DFT results

| Compound | Symmetry | Case | Functional | Remark | Result | experiment |
|---|---|---|---|---|---|---|
| rutile-type iridium oxide | - | at 3 GPa | DFT (PBEsol) | - | mean atomic volume 10.4 Å³ per atom | IrO2 (P42/mnm) at ambient pressure: volume = 10.68 Å³/atom (diffraction) |
| Na2Te | Fm-3m | - | DFT (PBEsol) | - | G<sub>Hill</sub> 11.70 GPa; Hill-averaged Young's modulus 29.45 GPa; second-order elastic constant C<sub>11</sub> 34.40 GPa; second-order elastic constant C<sub>12</sub> 13.27 GPa; second-order elastic constant C<sub>44</sub> 12.53 GPa | - |
| tetragonal ordered Ta<sub>0.5</sub>Nb<sub>0.5</sub>B | P4/mmm | - | DFT (r2SCAN) | - | density of electronic states g(E) within roughly 0.2 eV on either side of the Fermi level 0.186 states/eV per atom; ⟨v<sub>F</sub>⟩ 5.498 10⁵ m/s | - |
| trigonal Hg<sub>2</sub>ZnSe<sub>3</sub> | P3m1 | - | DFT (r2SCAN) | - | formation energy from the elements -0.41 eV atom⁻¹ | - |
| zinc-blende boron nitride | - | -0.5% biaxial strain in the (001) plane | PBEsol on HSE06 bands+SOC | - | electron mobility (directional average, 300 K) 1215 cm²/Vs; electron mobility (strain-plane average, 300 K) 1058 cm²/Vs; out-of-plane electron mobility at 300 K under in-plane strain 1531 cm²/Vs; one-third of the trace of the hole mobility tensor at 300 K 402.0 cm²/Vs; ⟨μ<sub>h</sub>⟩ in the strained plane (300 K) 390.4 cm²/Vs | BN (cubic, F-43m): hole mobility = 500 cm²/(V s) (300 K, p-type, acceptor concentration 5e18 cm-3); unstrained BN (cubic, F-43m): electron mobility = 200 cm²/(V s) (300 K) |
| anti-rutile dititanium nitride | - | +1.2% biaxial strain in the (001) plane | MACE-MPA-0 (machine-learned potential) | - | mean atomic volume 12.5 Å³ per atom | unstrained Ti2N (P42/mnm): volume = 12.37 Å³/atom (diffraction) |
| orthorhombic TiAl (titanium aluminide) | Pnma | - | DFT (PBEsol) | - | mean atomic volume 15.8 Å³ per atom | - |
| hexagonal close-packed technetium | - | - | DFT (PBEsol) | without LO-TO splitting | ω<sub>max</sub>(Γ) 147 cm-1 | - |
| Heusler HfNi<sub>2</sub>Al | Fm-3m | - | PET-OMAD-S (machine-learned potential) | - | B<sub>0</sub> 159 GPa | - |
| HfZr2C3 | I4/mmm | - | PET-OMAD-S (machine-learned potential) | - | second-order elastic constant C<sub>44</sub> 114.5 GPa; Hill-averaged Poisson ratio 0.236; polycrystalline P-wave velocity 6.945 km s⁻¹; shear sound speed (polycrystalline) 4.084 km s⁻¹; elastic Debye temperature θ<sub>D</sub> 579.7 K | - |
| tetragonal PbTiSe<sub>3</sub> | P4mm | - | DFT (PBEsol) | - | density of electronic states g(E) within roughly 0.2 eV on either side of the Fermi level 0.138 states/eV per atom | - |
| ScAl2N3 | I-4m2 | - | PET-OMat-S (machine-learned potential) | - | second-order elastic constant C<sub>44</sub> 87.46 GPa; Hill-averaged Poisson ratio 0.301; polycrystalline P-wave velocity 9.098 km s⁻¹; shear sound speed (polycrystalline) 4.856 km s⁻¹; elastic Debye temperature θ<sub>D</sub> 707.1 K | - |